formula  symmetry  case  theory  remark  result  experiment
Pd4GeSi3  Pm  -  MACE-MPA-0 (machine-learned potential)  without LO-TO splitting  highest optical phonon frequency at Γ 313 cm⁻¹  -
MgMnSe2  P-4m2  -  HSE06  -  magnetization M 0.00 μ_B/atom  -
TiSiC2  P3m1  biaxially strained by +1.5% in the (0001) plane, cell otherwise fixed  GGA-PBEsol  without LO-TO splitting  highest optical phonon frequency at Γ 698 cm⁻¹  -
In2SbBr  P-6m2  at a pressure of 2 GPa  PBE+D3(BJ)  -  mean atomic volume 26.5 Å³ per atom  -
GeSiN2O  Cm  -0.75% equibiaxial strain in (100)  GGA-PBEsol  -  mean atomic volume 12.7 Å³ per atom  -
AlTaO4  P-4m2  -  LDA (VWN)  doubtful  hole conductivity effective mass (directional harmonic mean) 1.020 m_e  -
Zr2WMoS8  P3m1  at a pressure of 1 GPa  PBE+D3(BJ)  -  relative volume change -2.120 %  -
BiInGa2O6  R3  -  LDA  doubtful: it includes the strain energy of another functional's geometry  ΔEf -1.77 eV per atom  -
Zr3Al3C5  P63/mmc  -4.5% equibiaxial strain in (10-10)  r²SCAN  -  mean atomic volume 11.4 Å³ per atom  -
MgGeN2  R3m  -  LAK  -  theoretical band gap Eg 0.77 eV  MgGeN2 (Pna21): band gap 4.28 eV (film, optical transmittance)
SnSi5  P3m1  -  PET-MAD-S 1.6 (machine-learned potential)  -  elastic tensor component C44 39.34 GPa; VRH Poisson's ratio 0.255; hardness (Vickers, empirical estimate) 6.703 GPa; polycrystalline P-wave velocity 6.487 km s⁻¹; polycrystalline transverse sound velocity 3.720 km s⁻¹; Debye temperature from elastic wave velocities 436.7 K  -
LiZrPt2  Fm-3m  at 2 GPa  GGA-PBE  -  density of states within about 0.2 eV of the Fermi energy 0.482 states/eV per atom; average Fermi velocity 7.375 10⁵ m/s  -
t-ZrO2  -  uniaxial strain ∥ [110]: +1.5%  GGA-PBEsol  -  mean atomic volume 11.2 Å³ per atom  unstrained ZrO2 (P42/nmc): volume 11.16 Å³/atom (diffraction)
MnPtNi2  Pmmm  +1% [001] uniaxial strain, lateral dimensions fixed  GGA-PBE  -  magnetization M 1.26 μ_B/atom  -
GeP  -  nanosheet, +0.5% equibiaxial in-plane strain  r²SCAN  -  electron band mass 0.26 m_e  -
In4TeSe2S  R3m  -  PBE+D3(BJ)  -  ΔEf -0.43 eV per atom  -
Hf2TiNiSi4  Pm  -  MACE-MPA-0 (machine-learned potential)  -  compression modulus 145 GPa  -
HfMoN2  Pmmn  -  GGA-PBEsol  -  density of states within about 0.2 eV of the Fermi energy 0.160 states/eV per atom  -
Ta2Cr3CN4  P3m1  -  MACE-MPA-0 (machine-learned potential)  -  ΔEf -0.50 eV per atom  -
Li2PbHfSe4  Pmm2  at a pressure of 2 GPa  GGA-PBEsol  -  mean atomic volume 21.7 Å³ per atom  -
GeSb2S4  -  nanosheet, -1% equibiaxial in-plane strain  r²SCAN  doubtful  electron affinity 4.58 eV  -
SnSSe  -  sheet  PET-OMAD-S (machine-learned potential)  without LO-TO splitting  highest optical phonon frequency at Γ 336 cm⁻¹  -
GeSi5  P3m1  -  GFN1-xTB (tight binding)  -  compression modulus 83 GPa  -
MnPdCo2  P4mm  uniaxial strain ∥ [001]: +0.75%  GGA-PBE  -  average strain perpendicular to the loading direction -0.367 %  -
BaPbZr2O6  Amm2  at a pressure of 3 GPa  GGA-PBEsol  -  mean atomic volume 14.3 Å³ per atom  -
BiMn2SbO6  R3  (0001)-layered antiferromagnetic order  GGA-PBEsol  -  unit-cell parameter a 5.492 Å; unit-cell edge length c 13.64 Å; D_calc 7.501 g/cm³; avg. NN distance rNN 1.989 Å  -
MnFe2Ni9  P-3m1  -3% equibiaxial strain in (0001)  GGA-PBEsol  -  magnetization M 1.15 μ_B/atom  -
Hf3SnO8  Cmmm  -  MACE-MPA-0 (machine-learned potential)  -  mean atomic volume 11.0 Å³ per atom  -
SiGe  R-3m  -2% equibiaxial strain in (0001)  GGA-PBE  -  strain energy 10.57 meV/atom; direction-averaged in-plane stress σip (positive for tension) -3.949 GPa  -
Mg3ZnO4  Pm-3m  -1.2% uniaxial strain along [111]  LDA+U  -  strain energy 1.468 meV/atom; σ (uniaxial, tension positive) -3.840 GPa  -
CsCrS2  R-3m  -  MACE-MPA-0 (machine-learned potential)  -  compression modulus 50 GPa  -
PbS  -  nanosheet  LDA  -  VBM depth below vacuum 4.64 eV  -